Computed values

Ca2Rh3Co (R-3m)
functional: r2SCAN
lowest optical phonon at the zone centre (negative if imaginary): 90.55 cm⁻¹

cubic MnFe₇ (Fm3̄m), in the unit cell of MnNi₇
functional: PBEsol
remark: doubtful
density of states within about 0.2 eV of the Fermi level: 1.131 states/eV per atom
spin polarisation near the Fermi level: -17.29 %
largest spin moment on one atom: 2.436 μB

rhombohedral RbYIn₂I₆ (R3)
functional: PBEsol
remark: without LO-TO splitting
top optical phonon: 155 cm-1

hexagonal CaTe (calcium telluride) (P6₃/mmc), at 1.5 GPa
functional: r2SCAN
remark: without LO-TO splitting
top optical phonon: 261 cm-1

c-indium oxide, (111) biaxial strain, ε = +1.5%
functional: PBEsol
remark: without LO-TO splitting
top optical phonon: 596 cm-1
lab value: In2O3 (Ia-3): highest zone-centre phonon 636 cm⁻¹ (at 10 K, by Raman spectroscopy, on a single crystal)

rhombohedral HgPbO₃ (R3c)
functional: LDA
volume: 13.8 Å³/atom

AlInSi2S6 (Cm), +1.2% uniaxial strain along [100]
functional: HISS
calculated band gap: 2.25 eV

orthorhombic Sr₂GaSn (Amm2)
functional: PBEsol
remark: without LO-TO splitting
top optical phonon: 163 cm-1

trigonal V₆CN₅ (P3̄m1)
functional: r2SCAN
volume: 8.7 Å³/atom

tetragonal La₂PdZnAs₂O₂ (P4̄m2)
functional: MACE-MPA-0 (machine-learned potential)
bulk modulus: 85 GPa

MgCd2HgSe4 (Pmm2)
functional: HSE06
calculated band gap: 1.43 eV

tetragonal AgInSn (P4₂/mmc)
functional: PBEsol
phonon-limited resistivity at 300 K: 11.9 μΩ cm

tetragonal Rh₂ZnIn (P4/mmm)
functional: r2SCAN+SOC
energy of formation: -0.50 eV/atom

trigonal In₂GaN₂As (P3m1), [11̄00], [112̄0] shear strain component = +4.5%
functional: PBEsol
remark: without LO-TO splitting
top optical phonon: 584 cm-1

In2Ga2AsP2Sb (P2), +1% biaxial strain in the (100) plane
functional: optB88-vdW
calculated band gap: 0.00 eV

AlSiP (R3m), +2.25% biaxial strain in the (11-20) plane
functional: PBEsol on HSE06 bands with spin–orbit coupling
electron mobility at 300 K (mean over directions): 340.3 cm²/(V s)
electron mobility at 300 K (in the strained plane, on average): 395.0 cm²/(V s)
electron mobility at 300 K (normal to the strained plane): 230.9 cm²/(V s)
hole mobility at 300 K (mean over directions): 352.9 cm²/(V s)
hole mobility at 300 K (in the strained plane, on average): 120.0 cm²/(V s)
hole mobility at 300 K (normal to the strained plane): 818.7 cm²/(V s)

rhombohedral HgCd₂S₂Se (R3m)
functional: HSE06
remark: without LO-TO splitting
top optical phonon: 284 cm-1

monoclinic Pb₄SSe₂Te (P2/m), (001) biaxial strain, ε = -1.6%
functional: r2SCAN
volume: 29.7 Å³/atom

Sn2Bi2S5 (Cm)
functional: PBEsol
volume: 25.9 Å³/atom

alpha-quartz germanium dioxide (P3₁21)
functional: mBEEF
volume: 14.1 Å³/atom
lab value: volume 13.54 Å³/atom (298 K, diffraction)

CsNaAuBi (Ama2)
functional: evGW0@PBEsol
calculated band gap: 0.95 eV

Ca2Au (Cmce), +1% uniaxial strain along [100]
functional: PET-OMat-S (machine-learned potential)
remark: without LO-TO splitting
top optical phonon: 171 cm-1

rhombohedral CsBrCl₂ (cesium dichlorobromide) (R3̄m)
functional: LDA
elastic Debye temperature: 164.8 K

tetragonal WCoIrRh (I4̄m2)
functional: r2SCAN
density of states within about 0.2 eV of the Fermi level: 0.441 states/eV per atom
mean Fermi velocity: 5.302 10⁵ m/s
spin polarisation near the Fermi level: -6.86 %
largest spin moment on one atom: 1.799 μB

monoclinic In₂Te₅ (diindium pentatelluride) (C2/m)
functional: MS0
hole mass (harmonic mean over directions): 0.297 m_e

Nb4N5 (I4/m), -0.8% biaxial strain in the (001) plane
functional: r2SCAN
lowest optical phonon at the zone centre (negative if imaginary): 138.5 cm⁻¹

Rh3Zn2Sb (P-3m1), +3% uniaxial strain along [11-20], other dimensions held
functional: r2SCAN
mean distance to the nearest neighbour: 2.595 Å
shortest distance from Sb to its first shell of neighbours: 2.649 Å
longest distance from Sb to its first shell of neighbours: 2.694 Å

tetragonal HfTi₃Ga₄Sb₄ (I4mm)
functional: r2SCAN
density of states within about 0.4 eV of the Fermi level: 0.729 states/eV per atom
highest zone-centre vibration of the computed cell: 253.5 cm⁻¹
energy of mixing from TiGaSb and HfGaSb in the P4/nmm structure: 8.021 meV/atom

monoclinic WTaGe₂Si₂ (Cm)
functional: SevenNet-0 (machine-learned potential)
remark: without LO-TO splitting
top optical phonon: 312 cm-1

orthorhombic NbRuPdCu (Pmmm)
functional: r2SCAN
volume: 14.3 Å³/atom

La3SeS2 (P-3m1)
functional: HISS
volume: 26.1 Å³/atom

orthorhombic ScGe₂ (scandium digermanide) (Cmcm), [001] axis strained uniaxially by +1.2%
functional: r2SCAN
lowest optical phonon at the zone centre (negative if imaginary): 84.71 cm⁻¹